According to GFN1-xTB (tight binding), orthorhombic Al$_{7}$As$_{6}$P (space group No. 44) ((001) biaxial strain, ε = -0.5%) has an energy relative to the unstrained cell of 0.287 meV/atom and a mean in-plane stress, positive in tension of -0.421 GPa.
According to WC, rhombohedral ordered CdSe$_{0.5}$Te$_{0.5}$ (space group No. 166) (uniaxial [0001] strain of +2.4%) has a computed band gap of 0.00 eV.
According to SevenNet-0+D3(BJ) (machine-learned potential), monoclinic Cd$_{2}$F$_{6}$Hg (space group No. 12) has a formation energy of -1.92 eV/atom.
At the PBE+D3(BJ) level, hexagonal AsB$_{4}$N$_{3}$ (space group No. 187) shows a lowest optical phonon at the zone centre (negative if imaginary) of -537.2 cm⁻¹.
At the PBE0@PBE level, GaS (space group R3m) (+3.6% uniaxial strain along [0001], other dimensions held) shows a computed band gap of 3.17 eV. As measured, GaS (3-layer polytype, R3m) has a band gap of 2.53 eV (nanostructure, optical).
At the PET-OMat-S (machine-learned potential) level, Al2PAs (space group P-4m2) shows a bulk modulus of 74 GPa.
According to PBE, tetragonal Al$_{2}$FeLa$_{3}$O$_{9}$ (space group No. 123) (uniaxial [001] strain of +3%) has a magnetic moment of 0.23 μB/atom.
According to PBE+SOC, rhombohedral In$_{5}$Sn (space group No. 155) ((0001) biaxial strain, ε = -2%) (remark: doubtful) has an energy relative to the unstrained cell of 2.160 meV/atom.
According to PBE, Li2CdSnPb2 (space group R3m) has a lowest optical phonon at the zone centre (negative if imaginary) of 42.50 cm⁻¹.
At the SCAN level, cubic CGa$_{4}$ (space group No. 215) (pressure: 8 GPa) shows a density of states within about 0.2 eV of the Fermi level of 0.285 states/eV per atom.
According to PET-OMat-S (machine-learned potential), cubic dicobalt phosphide (space group No. 225) has a volume of 11.4 Å³/atom. Experimentally, Co2P (Pnma) has a volume of 10.92 Å³/atom (diffraction).
According to optB88-vdW, rhombohedral AgCl$_{2}$Li (space group No. 160) (remark: without LO-TO splitting) has a highest zone-center phonon of 358 cm-1.
According to PBE, monoclinic ordered Cd$_{0.25}$Zn$_{0.75}$S$_{0.75}$Se$_{0.25}$ (space group No. 8) ((001) biaxial strain, ε = +1.6%) has a volume of 22.8 Å³/atom.
According to PBE, ZrSnO4 (space group P-4m2) has a density of 6.466 g/cm³, a mean distance to the nearest neighbour of 2.049 Å, a lattice constant a of 3.600 Å, a lattice constant c of 5.428 Å and a mean distance from the O site to its 2 nearest neighbours of 2.049 Å.
At the r2SCAN level, monoclinic Mo$_{5}$N$_{6}$Zr (space group No. 12) ((001) biaxial strain, ε = -0.8%) shows a longest distance from N to its first shell of neighbours of 2.272 Å and a strain normal to the (001) plane of 0.458 %.
At the PBEsol+D3 level, trigonal elemental selenium (space group No. 154) ((0001) biaxial strain, ε = -1.6%) (remark: doubtful: the gap is so narrow that the bands may be crossed or inverted) shows a computed band gap of 0.03 eV. In experiments on unstrained Se (P3121), the band gap is 1.8 eV (298 K).
According to LDA, TaIr2WO8 (space group Cmm2) has a density of states within about 0.4 eV of the Fermi level of 0.296 states/eV per atom.
At the GW (G0W0 from PBE) level, argutite (germanium(IV) oxide) (+3% equibiaxial strain in (001), other strain components zero) shows a computed band gap of 2.39 eV. In experiments on unstrained GeO2 (rutile, P42/mnm), the band gap is 4.68 eV.
According to GW (G0W0 from PBE), 1T-stannic selenide has a computed band gap of 0.82 eV. In the lab, it shows an optical gap of 1.21 eV (300 K, piezoreflectance).
According to PET-OMat-S (machine-learned potential), tetragonal Fe$_{6}$Ni$_{5}$Pt (space group No. 123) has a formation energy of -0.07 eV/atom.
At the revTPSS level, orthorhombic ordered In$_{0.5}$Ga$_{0.5}$Se$_{0.25}$Te$_{0.75}$ (space group No. 25) (pressure: 4.5 GPa) shows a density of states within about 0.2 eV of the Fermi level of 0.374 states/eV per atom.
At the PBE level, Hf2S3O (space group P21) (-1.2% biaxial strain in the (001) plane) shows a longest distance from O to its first shell of neighbours of 2.108 Å and a strain normal to the (001) plane of 0.958 %.
At the PET-MAD-S 1.6+D3(BJ) (machine-learned potential) level, monoclinic carbon dioxide (space group No. 5) ((001) biaxial strain, ε = -3%) shows a volume of 8.7 Å³/atom. Experimentally, unstrained CO2 (Pa-3) has a volume of 14.82 Å³/atom (150 K, diffraction).
At the HSE06@PBE level, rhombohedral Br$_{3}$Cl$_{3}$CsKPt (space group No. 160) (in the CsRbPtCl$_{3}$Br$_{3}$ lattice) shows a computed band gap of 2.78 eV.
According to SevenNet-0 (machine-learned potential), orthorhombic Ga$_{3}$Ge$_{2}$S$_{8}$Sc (space group No. 21) has a lowest optical phonon at the zone centre (negative if imaginary) of -176.9 cm⁻¹.
At the PET-OMat-S (machine-learned potential) level, rhombohedral CGe$_{3}$Ru$_{4}$ (space group No. 146) (uniaxial [0001] strain of +1%) shows a volume of 13.8 Å³/atom.
At the GW (G0W0 from PBE) level, α-anhydrous magnesium chloride shows a computed band gap of 8.14 eV. As measured, it has a band gap of 9.2 eV.
At the PBE level, orthorhombic CdPb$_{3}$S$_{4}$ (space group No. 47) (+2% equibiaxial strain in (001), other strain components zero) (remark: doubtful: the gap is so narrow that the bands may be inverted) shows an electron effective mass of 0.24 m_e.
According to MACE-MPA-0 (machine-learned potential), cubic BaCa$_{3}$O (space group No. 221) has a formation energy of -0.85 eV/atom.
According to r2SCAN, trigonal Al$_{3}$AsP$_{2}$ (space group No. 156) has a lowest optical phonon at the zone centre (negative if imaginary) of 83.79 cm⁻¹ and a mean electronic relative permittivity of 7.603.
At the WC level, wurtzite AlSb (space group P63mc) (+1% biaxial strain in the (11-20) plane, other dimensions held) shows an energy relative to the unstrained cell of 2.382 meV/atom and a mean in-plane stress, positive in tension of 1.248 GPa.
At the SevenNet-l3i5 (machine-learned potential) level, triclinic Ga$_{2}$In$_{2}$N$_{3}$Sb (space group No. 1) shows a volume of 18.7 Å³/atom.